With PBE, we obtain for BaSrMgReO6 [F-43m] (+1.5% uniaxial strain along [001]) an atomic volume of 13.3 Å³ per atom.
Experimentally, GaN (P63mc) has a volume of 11.52 Å³/atom (diffraction). With PBEsol, we obtain for wurtzite GaN [P63mc] an atomic volume of 11.4 Å³ per atom.
Calculations on W2MoS4Se2 [P3m1] (-1% uniaxial strain along [0001]) with PBE+D3(BJ) yield an atomic volume of 18.0 Å³ per atom.
Calculations on Tm₅NiBi₉ [P4/n] with PBE yield an atomic volume of 28.7 Å³ per atom.